First-principles data

MgO4Zn3 in P3m1 (temperature: 300) was studied in Boltzmann equation in PET-MAD, on a structure that the potential relaxed and DFT didn't, where its proportion of lattice thermal conductivity due to interband phonon tunnelling at room temperature (Boltzmann transport, machine-learned interatomic potential) equals 0.52 %, its relative contribution of four-phonon processes to the scattering of heat-carrying modes at room temperature, from the Boltzmann transport equation with a machine-learned potential equals 8.0 %, its thermal-conductivity-weighted median phonon mean free path at room temperature from the BTE with a machine-learning interatomic potential equals 98.8 nm, its lattice thermal conductivity κa at room temperature (Boltzmann transport, ML potential) equals 41.20 W m⁻¹ K⁻¹, its phononic thermal conductivity κph parallel to the crystallographic b axis at room temperature from the BTE with a machine learning potential (MLP) equals 41.20 W m⁻¹ K⁻¹ and its κL along c at room temperature (MLIP-BTE) equals 28.16 W m⁻¹ K⁻¹.
Within Boltzmann equation in PET-MAD, on a structure that the potential relaxed and DFT didn't, baddeleyite-type niobium(V) oxynitride in P21/c (temperature: 300) is found to have a proportion of lattice thermal conductivity due to interband phonon tunnelling at room temperature (Boltzmann transport, machine-learned interatomic potential) of 2.11 %, a relative contribution of four-phonon processes to the scattering of heat-carrying modes at room temperature, from the Boltzmann transport equation with a machine-learned potential of 2.5 %, a thermal-conductivity-weighted median phonon mean free path at room temperature from the BTE with a machine-learning interatomic potential of 46.3 nm, a lattice thermal conductivity κa at room temperature (Boltzmann transport, ML potential) of 17.66 W m⁻¹ K⁻¹, a phononic thermal conductivity κph parallel to the crystallographic b axis at room temperature from the BTE with a machine learning potential (MLP) of 18.72 W m⁻¹ K⁻¹ and a κL along c at room temperature (MLIP-BTE) of 19.54 W m⁻¹ K⁻¹.
Within Boltzmann equation in PET-MAD, on a structure that the potential relaxed and DFT didn't, C-type lutetium(III) oxide (temperature: 300) is found to have a proportion of lattice thermal conductivity due to interband phonon tunnelling at room temperature (Boltzmann transport, machine-learned interatomic potential) of 7.94 %, a relative contribution of four-phonon processes to the scattering of heat-carrying modes at room temperature, from the Boltzmann transport equation with a machine-learned potential of 2.8 %, a thermal-conductivity-weighted median phonon mean free path at room temperature from the BTE with a machine-learning interatomic potential of 121.6 nm, a lattice thermal conductivity κa at room temperature (Boltzmann transport, ML potential) of 10.53 W m⁻¹ K⁻¹, a phononic thermal conductivity κph parallel to the crystallographic b axis at room temperature from the BTE with a machine learning potential (MLP) of 10.53 W m⁻¹ K⁻¹ and a κL along c at room temperature (MLIP-BTE) of 10.53 W m⁻¹ K⁻¹. As measured, it has a thermal conductivity of 12.5 W/(m K) (295 K) and a thermal conductivity of 12.5 W/(m K) (bixbyite, 303 K, undoped).
In2P4SnZn in I-42m (temperature: 300, grain: 20) was studied in Boltzmann equation in PET-MAD, on a structure that the potential relaxed and DFT didn't, where its proportion of lattice thermal conductivity due to interband phonon tunnelling at room temperature (Boltzmann transport, machine-learned interatomic potential) equals 0.14 %, its relative contribution of four-phonon processes to the scattering of heat-carrying modes at room temperature, from the Boltzmann transport equation with a machine-learned potential equals 20.4 %, its thermal-conductivity-weighted median phonon mean free path at room temperature from the BTE with a machine-learning interatomic potential equals 393.0 nm, its lattice thermal conductivity κa at room temperature (Boltzmann transport, ML potential) equals 37.75 W m⁻¹ K⁻¹, its phononic thermal conductivity κph parallel to the crystallographic b axis at room temperature from the BTE with a machine learning potential (MLP) equals 37.75 W m⁻¹ K⁻¹ and its κL along c at room temperature (MLIP-BTE) equals 37.86 W m⁻¹ K⁻¹.
CsCu2NbSe4 in Ama2 (temperature: 300) was studied in Boltzmann equation in PET-MAD, on a structure that the potential relaxed and DFT didn't, where its proportion of lattice thermal conductivity due to interband phonon tunnelling at room temperature (Boltzmann transport, machine-learned interatomic potential) equals 13.97 %, its relative contribution of four-phonon processes to the scattering of heat-carrying modes at room temperature, from the Boltzmann transport equation with a machine-learned potential equals 17.1 %, its thermal-conductivity-weighted median phonon mean free path at room temperature from the BTE with a machine-learning interatomic potential equals 9.2 nm, its lattice thermal conductivity κa at room temperature (Boltzmann transport, ML potential) equals 0.47 W m⁻¹ K⁻¹, its phononic thermal conductivity κph parallel to the crystallographic b axis at room temperature from the BTE with a machine learning potential (MLP) equals 0.22 W m⁻¹ K⁻¹ and its κL along c at room temperature (MLIP-BTE) equals 0.96 W m⁻¹ K⁻¹.
Within Boltzmann equation in PET-MAD, on a structure that the potential relaxed and DFT didn't, AlMgN3Si in Cc (temperature: 300) is found to have a proportion of lattice thermal conductivity due to interband phonon tunnelling at room temperature (Boltzmann transport, machine-learned interatomic potential) of 0.31 %, a relative contribution of four-phonon processes to the scattering of heat-carrying modes at room temperature, from the Boltzmann transport equation with a machine-learned potential of 2.0 %, a thermal-conductivity-weighted median phonon mean free path at room temperature from the BTE with a machine-learning interatomic potential of 163.7 nm, a lattice thermal conductivity κa at room temperature (Boltzmann transport, ML potential) of 75.83 W m⁻¹ K⁻¹, a phononic thermal conductivity κph parallel to the crystallographic b axis at room temperature from the BTE with a machine learning potential (MLP) of 62.66 W m⁻¹ K⁻¹ and a κL along c at room temperature (MLIP-BTE) of 74.34 W m⁻¹ K⁻¹.
Within Boltzmann equation in PET-MAD, on a structure that the potential relaxed and DFT didn't, Ag2O3 in Fdd2 (temperature: 300) is found to have a proportion of lattice thermal conductivity due to interband phonon tunnelling at room temperature (Boltzmann transport, machine-learned interatomic potential) of 2.43 %, a relative contribution of four-phonon processes to the scattering of heat-carrying modes at room temperature, from the Boltzmann transport equation with a machine-learned potential of 7.3 %, a thermal-conductivity-weighted median phonon mean free path at room temperature from the BTE with a machine-learning interatomic potential of 63.7 nm, a lattice thermal conductivity κa at room temperature (Boltzmann transport, ML potential) of 23.28 W m⁻¹ K⁻¹, a phononic thermal conductivity κph parallel to the crystallographic b axis at room temperature from the BTE with a machine learning potential (MLP) of 19.64 W m⁻¹ K⁻¹ and a κL along c at room temperature (MLIP-BTE) of 12.71 W m⁻¹ K⁻¹.
sulvanite-type Cu3TaS4 in P-43m (temperature: 300) was studied in Boltzmann equation in PET-MAD, on a structure that the potential relaxed and DFT didn't, where its proportion of lattice thermal conductivity due to interband phonon tunnelling at room temperature (Boltzmann transport, machine-learned interatomic potential) equals 2.56 %, its relative contribution of four-phonon processes to the scattering of heat-carrying modes at room temperature, from the Boltzmann transport equation with a machine-learned potential equals 12.2 %, its thermal-conductivity-weighted median phonon mean free path at room temperature from the BTE with a machine-learning interatomic potential equals 68.3 nm, its lattice thermal conductivity κa at room temperature (Boltzmann transport, ML potential) equals 4.21 W m⁻¹ K⁻¹, its phononic thermal conductivity κph parallel to the crystallographic b axis at room temperature from the BTE with a machine learning potential (MLP) equals 4.21 W m⁻¹ K⁻¹ and its κL along c at room temperature (MLIP-BTE) equals 4.21 W m⁻¹ K⁻¹.
Within Boltzmann equation in PET-OMat, on a structure that the potential relaxed and DFT didn't, Ag2FeSnS4 in I-42m (temperature: 300) is found to have a proportion of lattice thermal conductivity due to interband phonon tunnelling at room temperature (Boltzmann transport, machine-learned interatomic potential) of 8.23 %, a relative contribution of four-phonon processes to the scattering of heat-carrying modes at room temperature, from the Boltzmann transport equation with a machine-learned potential of 28.9 %, a thermal-conductivity-weighted median phonon mean free path at room temperature from the BTE with a machine-learning interatomic potential of 39.5 nm, a lattice thermal conductivity κa at room temperature (Boltzmann transport, ML potential) of 1.67 W m⁻¹ K⁻¹, a phononic thermal conductivity κph parallel to the crystallographic b axis at room temperature from the BTE with a machine learning potential (MLP) of 1.67 W m⁻¹ K⁻¹ and a κL along c at room temperature (MLIP-BTE) of 1.27 W m⁻¹ K⁻¹.
Within Boltzmann equation in PET-MAD, on a structure that the potential relaxed and DFT didn't, Na2O in Fm-3m (temperature: 300) is found to have a proportion of lattice thermal conductivity due to interband phonon tunnelling at room temperature (Boltzmann transport, machine-learned interatomic potential) of 3.69 %, a relative contribution of four-phonon processes to the scattering of heat-carrying modes at room temperature, from the Boltzmann transport equation with a machine-learned potential of 13.5 %, a thermal-conductivity-weighted median phonon mean free path at room temperature from the BTE with a machine-learning interatomic potential of 17.8 nm, a lattice thermal conductivity κa at room temperature (Boltzmann transport, ML potential) of 9.58 W m⁻¹ K⁻¹, a phononic thermal conductivity κph parallel to the crystallographic b axis at room temperature from the BTE with a machine learning potential (MLP) of 9.58 W m⁻¹ K⁻¹ and a κL along c at room temperature (MLIP-BTE) of 9.58 W m⁻¹ K⁻¹.
Within Boltzmann equation in PET-MAD, on a structure that the potential relaxed and DFT didn't, Hg2GeSiAs4 in I-4 (temperature: 300) is found to have a proportion of lattice thermal conductivity due to interband phonon tunnelling at room temperature (Boltzmann transport, machine-learned interatomic potential) of 2.18 %, a relative contribution of four-phonon processes to the scattering of heat-carrying modes at room temperature, from the Boltzmann transport equation with a machine-learned potential of 15.5 %, a thermal-conductivity-weighted median phonon mean free path at room temperature from the BTE with a machine-learning interatomic potential of 120.9 nm, a lattice thermal conductivity κa at room temperature (Boltzmann transport, ML potential) of 2.88 W m⁻¹ K⁻¹, a phononic thermal conductivity κph parallel to the crystallographic b axis at room temperature from the BTE with a machine learning potential (MLP) of 2.88 W m⁻¹ K⁻¹ and a κL along c at room temperature (MLIP-BTE) of 2.84 W m⁻¹ K⁻¹.
Ca2Sn3O8 in P63mc (temperature: 300) was studied in Boltzmann equation in PET-MAD, on a structure that the potential relaxed and DFT didn't, where its proportion of lattice thermal conductivity due to interband phonon tunnelling at room temperature (Boltzmann transport, machine-learned interatomic potential) equals 7.20 %, its relative contribution of four-phonon processes to the scattering of heat-carrying modes at room temperature, from the Boltzmann transport equation with a machine-learned potential equals 3.1 %, its thermal-conductivity-weighted median phonon mean free path at room temperature from the BTE with a machine-learning interatomic potential equals 39.8 nm, its lattice thermal conductivity κa at room temperature (Boltzmann transport, ML potential) equals 7.04 W m⁻¹ K⁻¹, its phononic thermal conductivity κph parallel to the crystallographic b axis at room temperature from the BTE with a machine learning potential (MLP) equals 7.04 W m⁻¹ K⁻¹ and its κL along c at room temperature (MLIP-BTE) equals 3.28 W m⁻¹ K⁻¹.
AlGaO6Zn3 in R3m (temperature: 300) was studied in Boltzmann equation in PET-MAD, on a structure that the potential relaxed and DFT didn't, where its proportion of lattice thermal conductivity due to interband phonon tunnelling at room temperature (Boltzmann transport, machine-learned interatomic potential) equals 2.64 %, its relative contribution of four-phonon processes to the scattering of heat-carrying modes at room temperature, from the Boltzmann transport equation with a machine-learned potential equals 7.7 %, its thermal-conductivity-weighted median phonon mean free path at room temperature from the BTE with a machine-learning interatomic potential equals 32.7 nm, its lattice thermal conductivity κa at room temperature (Boltzmann transport, ML potential) equals 15.67 W m⁻¹ K⁻¹, its phononic thermal conductivity κph parallel to the crystallographic b axis at room temperature from the BTE with a machine learning potential (MLP) equals 15.67 W m⁻¹ K⁻¹ and its κL along c at room temperature (MLIP-BTE) equals 9.80 W m⁻¹ K⁻¹.
GaO3Sc in C2/m (temperature: 300) was studied in Boltzmann equation in PET-MAD, on a structure that the potential relaxed and DFT didn't, where its proportion of lattice thermal conductivity due to interband phonon tunnelling at room temperature (Boltzmann transport, machine-learned interatomic potential) equals 1.59 %, its relative contribution of four-phonon processes to the scattering of heat-carrying modes at room temperature, from the Boltzmann transport equation with a machine-learned potential equals 4.5 %, its thermal-conductivity-weighted median phonon mean free path at room temperature from the BTE with a machine-learning interatomic potential equals 51.7 nm, its lattice thermal conductivity κa at room temperature (Boltzmann transport, ML potential) equals 13.33 W m⁻¹ K⁻¹, its phononic thermal conductivity κph parallel to the crystallographic b axis at room temperature from the BTE with a machine learning potential (MLP) equals 28.71 W m⁻¹ K⁻¹ and its κL along c at room temperature (MLIP-BTE) equals 16.26 W m⁻¹ K⁻¹.
lanthanum rhodium oxide in Pnma (temperature: 300) was studied in Boltzmann equation in PET-MAD, on a structure that the potential relaxed and DFT didn't, where its proportion of lattice thermal conductivity due to interband phonon tunnelling at room temperature (Boltzmann transport, machine-learned interatomic potential) equals 10.03 %, its relative contribution of four-phonon processes to the scattering of heat-carrying modes at room temperature, from the Boltzmann transport equation with a machine-learned potential equals 8.1 %, its thermal-conductivity-weighted median phonon mean free path at room temperature from the BTE with a machine-learning interatomic potential equals 13.4 nm, its lattice thermal conductivity κa at room temperature (Boltzmann transport, ML potential) equals 3.65 W m⁻¹ K⁻¹, its phononic thermal conductivity κph parallel to the crystallographic b axis at room temperature from the BTE with a machine learning potential (MLP) equals 4.14 W m⁻¹ K⁻¹ and its κL along c at room temperature (MLIP-BTE) equals 4.38 W m⁻¹ K⁻¹. In experiments on LaRhO3 (Pnma), the thermal conductivity is 1.5 W/(m K) (GdFeO3 type, polycrystal, 300 K).
Within Boltzmann equation in PET-MAD, on a structure that the potential relaxed and DFT didn't, BeCd4S5 in I-4 (temperature: 300) is found to have a proportion of lattice thermal conductivity due to interband phonon tunnelling at room temperature (Boltzmann transport, machine-learned interatomic potential) of 1.92 %, a relative contribution of four-phonon processes to the scattering of heat-carrying modes at room temperature, from the Boltzmann transport equation with a machine-learned potential of 14.3 %, a thermal-conductivity-weighted median phonon mean free path at room temperature from the BTE with a machine-learning interatomic potential of 184.0 nm, a lattice thermal conductivity κa at room temperature (Boltzmann transport, ML potential) of 5.84 W m⁻¹ K⁻¹, a phononic thermal conductivity κph parallel to the crystallographic b axis at room temperature from the BTE with a machine learning potential (MLP) of 5.84 W m⁻¹ K⁻¹ and a κL along c at room temperature (MLIP-BTE) of 5.55 W m⁻¹ K⁻¹.
In5P3S3 in Cm (temperature: 300) was studied in Boltzmann equation in PET-MAD, on a structure that the potential relaxed and DFT didn't, where its proportion of lattice thermal conductivity due to interband phonon tunnelling at room temperature (Boltzmann transport, machine-learned interatomic potential) equals 0.72 %, its relative contribution of four-phonon processes to the scattering of heat-carrying modes at room temperature, from the Boltzmann transport equation with a machine-learned potential equals 10.1 %, its thermal-conductivity-weighted median phonon mean free path at room temperature from the BTE with a machine-learning interatomic potential equals 239.0 nm, its lattice thermal conductivity κa at room temperature (Boltzmann transport, ML potential) equals 10.06 W m⁻¹ K⁻¹, its phononic thermal conductivity κph parallel to the crystallographic b axis at room temperature from the BTE with a machine learning potential (MLP) equals 8.43 W m⁻¹ K⁻¹ and its κL along c at room temperature (MLIP-BTE) equals 9.78 W m⁻¹ K⁻¹.
Within Boltzmann equation in PET-MAD, on a structure that the potential relaxed and DFT didn't, AsCdGeP in I212121 (temperature: 300) is found to have a proportion of lattice thermal conductivity due to interband phonon tunnelling at room temperature (Boltzmann transport, machine-learned interatomic potential) of 1.00 %, a relative contribution of four-phonon processes to the scattering of heat-carrying modes at room temperature, from the Boltzmann transport equation with a machine-learned potential of 10.0 %, a thermal-conductivity-weighted median phonon mean free path at room temperature from the BTE with a machine-learning interatomic potential of 216.4 nm, a lattice thermal conductivity κa at room temperature (Boltzmann transport, ML potential) of 8.50 W m⁻¹ K⁻¹, a phononic thermal conductivity κph parallel to the crystallographic b axis at room temperature from the BTE with a machine learning potential (MLP) of 8.92 W m⁻¹ K⁻¹ and a κL along c at room temperature (MLIP-BTE) of 8.33 W m⁻¹ K⁻¹.
Within Boltzmann equation in PET-MAD, on a structure that the potential relaxed and DFT didn't, Ag2CdSiTe4 in I-42m (temperature: 300) is found to have a proportion of lattice thermal conductivity due to interband phonon tunnelling at room temperature (Boltzmann transport, machine-learned interatomic potential) of 6.15 %, a relative contribution of four-phonon processes to the scattering of heat-carrying modes at room temperature, from the Boltzmann transport equation with a machine-learned potential of 20.5 %, a thermal-conductivity-weighted median phonon mean free path at room temperature from the BTE with a machine-learning interatomic potential of 70.4 nm, a lattice thermal conductivity κa at room temperature (Boltzmann transport, ML potential) of 1.37 W m⁻¹ K⁻¹, a phononic thermal conductivity κph parallel to the crystallographic b axis at room temperature from the BTE with a machine learning potential (MLP) of 1.37 W m⁻¹ K⁻¹ and a κL along c at room temperature (MLIP-BTE) of 1.33 W m⁻¹ K⁻¹.
Within Boltzmann equation in PET-MAD, on a structure that the potential relaxed and DFT didn't, O4Y2 in C2/m (temperature: 300, grain: 20) is found to have a proportion of lattice thermal conductivity due to interband phonon tunnelling at room temperature (Boltzmann transport, machine-learned interatomic potential) of 1.06 %, a relative contribution of four-phonon processes to the scattering of heat-carrying modes at room temperature, from the Boltzmann transport equation with a machine-learned potential of 3.2 %, a thermal-conductivity-weighted median phonon mean free path at room temperature from the BTE with a machine-learning interatomic potential of 37.0 nm, a lattice thermal conductivity κa at room temperature (Boltzmann transport, ML potential) of 18.65 W m⁻¹ K⁻¹, a phononic thermal conductivity κph parallel to the crystallographic b axis at room temperature from the BTE with a machine learning potential (MLP) of 18.21 W m⁻¹ K⁻¹ and a κL along c at room temperature (MLIP-BTE) of 14.58 W m⁻¹ K⁻¹.
B20 GeRu in P213 (temperature: 300, grain: 50) was studied in Boltzmann equation in PET-MAD, on a structure that the potential relaxed and DFT didn't, where its proportion of lattice thermal conductivity due to interband phonon tunnelling at room temperature (Boltzmann transport, machine-learned interatomic potential) equals 2.90 %, its relative contribution of four-phonon processes to the scattering of heat-carrying modes at room temperature, from the Boltzmann transport equation with a machine-learned potential equals 6.8 %, its thermal-conductivity-weighted median phonon mean free path at room temperature from the BTE with a machine-learning interatomic potential equals 24.4 nm, its lattice thermal conductivity κa at room temperature (Boltzmann transport, ML potential) equals 6.53 W m⁻¹ K⁻¹, its phononic thermal conductivity κph parallel to the crystallographic b axis at room temperature from the BTE with a machine learning potential (MLP) equals 6.53 W m⁻¹ K⁻¹ and its κL along c at room temperature (MLIP-BTE) equals 6.53 W m⁻¹ K⁻¹.
Within Boltzmann equation in PET-MAD, on a structure that the potential relaxed and DFT didn't, wurtzite-derived Mg2SbN3 in Cmc21 (temperature: 300) is found to have a proportion of lattice thermal conductivity due to interband phonon tunnelling at room temperature (Boltzmann transport, machine-learned interatomic potential) of 0.41 %, a relative contribution of four-phonon processes to the scattering of heat-carrying modes at room temperature, from the Boltzmann transport equation with a machine-learned potential of 2.2 %, a thermal-conductivity-weighted median phonon mean free path at room temperature from the BTE with a machine-learning interatomic potential of 237.4 nm, a lattice thermal conductivity κa at room temperature (Boltzmann transport, ML potential) of 36.39 W m⁻¹ K⁻¹, a phononic thermal conductivity κph parallel to the crystallographic b axis at room temperature from the BTE with a machine learning potential (MLP) of 42.55 W m⁻¹ K⁻¹ and a κL along c at room temperature (MLIP-BTE) of 47.22 W m⁻¹ K⁻¹.
Within Boltzmann equation in PET-OMat, on a structure that the potential relaxed and DFT didn't, sodium manganese(III) oxide in C2/m (temperature: 300) is found to have a proportion of lattice thermal conductivity due to interband phonon tunnelling at room temperature (Boltzmann transport, machine-learned interatomic potential) of 2.06 %, a relative contribution of four-phonon processes to the scattering of heat-carrying modes at room temperature, from the Boltzmann transport equation with a machine-learned potential of 16.5 %, a thermal-conductivity-weighted median phonon mean free path at room temperature from the BTE with a machine-learning interatomic potential of 13.7 nm, a lattice thermal conductivity κa at room temperature (Boltzmann transport, ML potential) of 6.94 W m⁻¹ K⁻¹, a phononic thermal conductivity κph parallel to the crystallographic b axis at room temperature from the BTE with a machine learning potential (MLP) of 24.14 W m⁻¹ K⁻¹ and a κL along c at room temperature (MLIP-BTE) of 4.63 W m⁻¹ K⁻¹.
cubic zinc(II) sulfide (temperature: 300) was studied in Boltzmann equation in PET-MAD, on a structure that the potential relaxed and DFT didn't, where its proportion of lattice thermal conductivity due to interband phonon tunnelling at room temperature (Boltzmann transport, machine-learned interatomic potential) equals 1.21 %, its relative contribution of four-phonon processes to the scattering of heat-carrying modes at room temperature, from the Boltzmann transport equation with a machine-learned potential equals 24.1 %, its thermal-conductivity-weighted median phonon mean free path at room temperature from the BTE with a machine-learning interatomic potential equals 399.0 nm, its lattice thermal conductivity κa at room temperature (Boltzmann transport, ML potential) equals 43.85 W m⁻¹ K⁻¹, its phononic thermal conductivity κph parallel to the crystallographic b axis at room temperature from the BTE with a machine learning potential (MLP) equals 43.85 W m⁻¹ K⁻¹ and its κL along c at room temperature (MLIP-BTE) equals 43.85 W m⁻¹ K⁻¹. Experimentally, ZnS (F-43m) has a thermal conductivity of 26.6 W/(m K) (cubic, single crystal, 298 K) and a thermal conductivity of 27 W/(m K) (m-ZnS grade).
Within Boltzmann equation in PET-MAD, on a structure that the potential relaxed and DFT didn't, zirconium(IV) telluride in P-3m1 (temperature: 300) is found to have a proportion of lattice thermal conductivity due to interband phonon tunnelling at room temperature (Boltzmann transport, machine-learned interatomic potential) of 1.00 %, a relative contribution of four-phonon processes to the scattering of heat-carrying modes at room temperature, from the Boltzmann transport equation with a machine-learned potential of 7.0 %, a thermal-conductivity-weighted median phonon mean free path at room temperature from the BTE with a machine-learning interatomic potential of 65.2 nm, a lattice thermal conductivity κa at room temperature (Boltzmann transport, ML potential) of 9.83 W m⁻¹ K⁻¹, a phononic thermal conductivity κph parallel to the crystallographic b axis at room temperature from the BTE with a machine learning potential (MLP) of 9.83 W m⁻¹ K⁻¹ and a κL along c at room temperature (MLIP-BTE) of 1.06 W m⁻¹ K⁻¹.
Within Boltzmann equation in PET-MAD, on a structure that the potential relaxed and DFT didn't, Ag2SiTe4Zn in I-42m (temperature: 300) is found to have a proportion of lattice thermal conductivity due to interband phonon tunnelling at room temperature (Boltzmann transport, machine-learned interatomic potential) of 4.30 %, a relative contribution of four-phonon processes to the scattering of heat-carrying modes at room temperature, from the Boltzmann transport equation with a machine-learned potential of 18.7 %, a thermal-conductivity-weighted median phonon mean free path at room temperature from the BTE with a machine-learning interatomic potential of 49.0 nm, a lattice thermal conductivity κa at room temperature (Boltzmann transport, ML potential) of 2.11 W m⁻¹ K⁻¹, a phononic thermal conductivity κph parallel to the crystallographic b axis at room temperature from the BTE with a machine learning potential (MLP) of 2.11 W m⁻¹ K⁻¹ and a κL along c at room temperature (MLIP-BTE) of 1.65 W m⁻¹ K⁻¹.
Within Boltzmann equation in PET-MAD, on a structure that the potential relaxed and DFT didn't, Ca2F2O2 in C2/m (temperature: 300) is found to have a proportion of lattice thermal conductivity due to interband phonon tunnelling at room temperature (Boltzmann transport, machine-learned interatomic potential) of 5.28 %, a relative contribution of four-phonon processes to the scattering of heat-carrying modes at room temperature, from the Boltzmann transport equation with a machine-learned potential of 10.3 %, a thermal-conductivity-weighted median phonon mean free path at room temperature from the BTE with a machine-learning interatomic potential of 11.7 nm, a lattice thermal conductivity κa at room temperature (Boltzmann transport, ML potential) of 8.77 W m⁻¹ K⁻¹, a phononic thermal conductivity κph parallel to the crystallographic b axis at room temperature from the BTE with a machine learning potential (MLP) of 8.73 W m⁻¹ K⁻¹ and a κL along c at room temperature (MLIP-BTE) of 7.61 W m⁻¹ K⁻¹.